With HSE06 hybrid DFT, we obtain for TlCuCd2Sb2Se2S4 (I-4) a calculated least direct gap of 2.16 eV.
With r2SCAN+rVV10, we obtain for Te8S (C2) (temperature: 300) a lattice thermal conductivity along c at 300 K by the Boltzmann equation in r2SCAN of 1.52 W/(m K).
With r2SCAN meta-GGA, we obtain for HfNb<sub>5</sub>Mo<sub>6</sub> (P-3m1) a phonon-limited resistivity at 300 K of 8.4 μΩ cm.
Calculations on HfBeAs (P-6m2) with r2SCAN+rVV10 yield a spin polarisation of the current, negative for the minority spin of 0.00 %, a root-mean-square Fermi velocity of 6.95 10⁵ m/s, a lowest plasma frequency of any direction of 6.44 eV, a resistivity times mean free path of 7.5 10⁻¹⁶ Ω m², a resistivity times mean free path, along the best axis of 5.9 10⁻¹⁶ Ω m² and a resistivity times mean free path, along the worst axis of 8.6 10⁻¹⁶ Ω m².
Calculations on Co<sub>4</sub>Be<sub>17</sub>Al<sub>3</sub> (P-43m) with phonons alone in PBEsol, at 300 K yield a mean free path of electrons at 300 K of 13.6 nm.
With DFT (PBEsol), we obtain for ScCoB<sub>2</sub> (Cmcm) a phonon-limited resistivity at 300 K along the best direction of 12.80 μΩ cm, a ratio of the highest to the lowest resistivity by direction of 1.63, a phonon-limited resistivity at 77 K by Ziman's formula of 1.00 μΩ cm, a rise of the phonon-limited resistivity with temperature at 300 K of 0.467 % per K, a Drude lifetime of the electrons at 300 K of 15.6 fs and a plasma energy in PBEsol of 4.28 eV.
Calculations on CrTiO<sub>2</sub>N (P-1) with r2SCAN meta-GGA yield a net moment of 0.00 μB/atom.
With an optimally tuned hybrid (PBE-based), we obtain for Na<sub>4</sub>GaAlTa<sub>2</sub>O<sub>10</sub> (Pmc2<sub>1</sub>) a tuned share of exact exchange at short range of 31.7 % and a spread of the Wannier function that it's tuned on of 0.90 Å².
Calculations on Dy<sub>3</sub>PaNi<sub>4</sub>B<sub>16</sub> (I-4m2) with r2SCAN meta-GGA (remark: 4f moments left out) yield a net moment of 0.00 μB/atom.
With DFT (PBEsol), we obtain for CaW<sub>4</sub>C<sub>4</sub> (I4/m) a net moment of 0.00 μB/atom.
Calculations on Hf<sub>3</sub>C<sub>2</sub>O (P-3m1) with r2SCAN meta-GGA yield a net moment of 0.00 μB/atom.
Calculations on Mg<sub>4</sub>RhZn (I422) with r2SCAN-L yield a density of 4.00 g/cm³.
With HSE06 hybrid DFT, we obtain for TmYO<sub>2</sub>Cl<sub>2</sub> (P3m1) (remark: 4f levels left out) a calculated band gap of 5.82 eV.
Calculations on Rb2Mg3Te4 (Pm) with r2SCAN+rVV10 (remark: without LO-TO splitting) yield a top optical phonon of 302 cm-1.
With r2SCAN+rVV10, we obtain for CoMoTe<sub>4</sub> (P6<sub>3</sub>/mmc) a calculated band gap of 0.00 eV.
Calculations on ScRu<sub>2</sub>Sb (Fm-3m) with HSE06 hybrid DFT yield a calculated band gap of 0.21 eV.
Experiment gives ScN (Fm-3m) a band gap of 0.9 eV. Calculations on zinc-blende scandium(III) nitride (F-43m) with HSE06 hybrid DFT yield a calculated band gap of 3.63 eV.
With r2SCAN meta-GGA, we obtain for Li<sub>3</sub>BO (Immm) a net moment of 0.00 μB/atom.
Calculations on As<sub>2</sub>TeO<sub>8</sub> (P2<sub>1</sub>/c) with r2SCAN+rVV10 yield a time between a hot electron's emissions of polar phonons of 4.4 fs, a cooling rate of a hot electron by polar phonons of 18.228 eV/ps, a mass of a hot electron of 0.534 mₑ and a difference 1/ε∞ − 1/ε0 behind the cooling of 0.1425.
With r2SCAN meta-GGA, we obtain for Sb2Si2O7 (Fdd2) a shear modulus of 11 GPa and a Young's modulus of 29 GPa.
When SnSe (Fm-3m) is measured, the volume is 27.27 Å³/atom (diffraction). With HSE06 hybrid DFT, we obtain for stannous selenide (Cmc2<sub>1</sub>) a volume of 27.8 Å³/atom.
Calculations on VB<sub>2</sub>O<sub>4</sub> (Cc) with r2SCAN+U yield a largest atomic moment of 2.19 μB, a magnetisation of 0.00 T and a lead of parallel spins over the best other order of -18 meV per magnetic atom.
Calculations on Ti<sub>4</sub>VC<sub>4</sub> (I4/m) with r2SCAN meta-GGA yield a density of 4.88 g/cm³, an energy above competing phases of 54 meV/atom, a cohesive energy of 6.85 eV/atom and a states at Fermi level of 0.41 per eV per atom.
Calculations on KSiAsTe (Pca21) with r2SCAN meta-GGA yield a bulk modulus of 25 GPa.